As measured, PbSnO3 (Fd-3m) has a band gap of 2.8 eV (powder, UV-vis diffuse reflectance). At the DFT (PBE) level, cubic perovskite lead metastannate (remark: doubtful) shows a calculated band gap Eg of 1.00 eV. According to PET-OMat-S (machine-learned potential), trigonal B5AlN6 (P31m) has an atomic volume of 6.6 Å3/atom. At the DFT (PBE) level, orthorhombic AgLiTa2O6 (Cmmm) shows a calculated band gap Eg of 1.65 eV. At the DFT-LDA level, orthorhombic WGe (Pmma) (remark: doubtful) shows an average Fermi velocity of 4.039 10⁵ m/s. According to HSE06@PBE, rhombohedral octalithium plumbate (R-3) (under +2.25% shear between [1-100] and [0001]) has a calculated band gap Eg of 4.06 eV. According to DFT (PBEsol), orthorhombic MgPbS2 (Pmmn) (uniaxial [100] strain of +1%) has a maximum distance from S to its first-shell neighbors of 3.045 angstrom and a mean lateral strain ε_lat of -0.279 %. According to DFT (PBE), monoclinic ordered Mg0.875Zn0.125O (P2/m) (biaxial ε∥ = +1.5%, (010) plane) (remark: without LO-TO splitting) has a highest-frequency Γ mode without LO–TO splitting of 628 cm⁻¹. According to PET-MAD-S 1.6+D3(BJ) (machine-learned potential), LaAgSeTe (R3m) (remark: doubtful: it relaxed to a cell whose proportions differ from the given one's by over 8%) has an atomic volume of 28.1 Å3/atom. According to PET-MAD-S 1.6 (machine-learned potential), LuYAl2O6 (R32) (+1.5% biaxial strain in the (10-10) plane, other dimensions held) (remark: doubtful: the cells may differ in a second way, such as a distortion that only some of them made, so their differences needn't come from the stated change) has a ΔE vs. the undeformed cell of 3.989 meV atom⁻¹ and a mean in-plane stress (negative in compression) of 5.552 GPa. At the SevenNet-l3i5 (machine-learned potential) level, tetragonal ordered GeTi0.5Zr0.5O3 (P4/mmm) shows an atomic volume of 12.8 Å3/atom. At the Stillinger-Weber (force field) level, trigonal Zn6SSe5 (P3m1) shows a B0 of 69 GPa. At the PET-MAD-S 1.6 (machine-learned potential) level, Sn2Ge3Si3 (Cm) shows an atomic volume of 24.6 Å3/atom. At the SCAN level, tetragonal BaPbSn2O6 (P4/mmm) (remark: doubtful: it includes the strain energy of another functional's geometry) shows a ΔEf of -2.00 eV/atom. At the DFT (PBEsol) level, tetragonal BaSrIrO4 (I4mm) (biaxial ε∥ = +0.8%, (001) plane) shows a length of lattice vector a of 3.976 angstrom, a cell parameter along the c axis of 12.84 angstrom, a mass density of 7.874 g/cm³, an average nearest-neighbor distance of 2.154 angstrom, a shortest O nearest-neighbour distance of 1.993 angstrom and a maximum distance from O to its first-shell neighbors of 2.066 angstrom. At the PBE+D3(BJ) level, trigonal PbSiCl6 (P312) shows a ΔEf of -1.16 eV/atom. According to r²SCAN+rVV10, orthorhombic RbVCrO6 (Imma) has an electron band mass of 0.49 m0. According to DFT (PBE), tetragonal Ba2BiVO6 (P4/mmm) has a magnetic moment of 0.07 μB per atom. According to DFT-LDA, rhombohedral Fe3Co (R-3m) has an average Fermi velocity of 3.236 10⁵ m/s, a DOS spin polarization near EF of -0.86 % and a largest single-site spin moment (m_max) of 2.174 μB. According to rev-vdW-DF2, trigonal Pt3Se4Te2 (P3m1) has a density of states within about 0.2 eV of the Fermi energy of 0.347 states/eV per atom. At the DFT-LDA level, monoclinic AlB4N3As2 (Cm) (P = 1 GPa) shows a calculated band gap Eg of 0.35 eV. According to PET-OMat-S (machine-learned potential), cubic Li2BiNbO6 (Fm-3m) (remark: without LO-TO splitting) has a highest-frequency Γ mode without LO–TO splitting of 837 cm⁻¹. According to PW91, monoclinic ordered Zr0.25Ti0.75O2 (Cm) has an atomic volume of 12.4 Å3/atom. At the WC level, rhombohedral PdPt3 (R-3m) shows a density of states within about 0.2 eV of the Fermi energy of 1.801 states/eV per atom and an average Fermi velocity of 3.677 10⁵ m/s. According to PET-OMat-S (machine-learned potential), rhombohedral Ag6SiCrO8 (R3) has a lowest optical-branch frequency at the BZ center (negative for an imaginary mode) of 29.52 cm⁻¹. At the DFT-LDA level, trigonal VReS2Se2 (P3m1) (remark: doubtful: it includes the strain energy of another functional's geometry) shows a ΔEf of -0.63 eV/atom. At the MACE-MPA-0 (machine-learned potential) level, NbAlB4 (Pmmm) shows an atomic volume of 8.9 Å3/atom. At the DFT (PBE) level, tetragonal ordered Hf0.5Zr0.5N (P4/mmm) shows a ΔEf of -1.74 eV/atom. At the DFT (PBEsol) level, Ca2Mg2HfScGe4 (Amm2) (+1.6% biaxial strain in the (001) plane) shows a length of lattice vector a of 4.162 angstrom, a b-axis lattice constant of 10.41 angstrom, a cell parameter along the c axis of 9.725 angstrom, a mass density of 5.065 g/cm³, an average nearest-neighbor distance of 2.730 angstrom and a shortest Ge nearest-neighbour distance of 2.468 angstrom. According to SCAN, BaPbSr2Hf4O12 (I4/mmm) (at 10 GPa) has a calculated band gap Eg of 3.92 eV. At the DFT-LDA level, SiO2 (P6222) (remark: doubtful) shows a reciprocal of the direction-averaged inverse hole effective mass of 2.843 m0. At the optB88-vdW level, wurtzite magnesium telluride (P63mc) (biaxial ε∥ = -1.5%, (0001) plane) shows a lowest optical-branch frequency at the BZ center (negative for an imaginary mode) of 44.86 cm⁻¹. At the MACE-MPA-0 (machine-learned potential) level, cubic ZrO2 (Fm-3m) shows a total energy with respect to the C2/m structure of 23.85 meV atom⁻¹.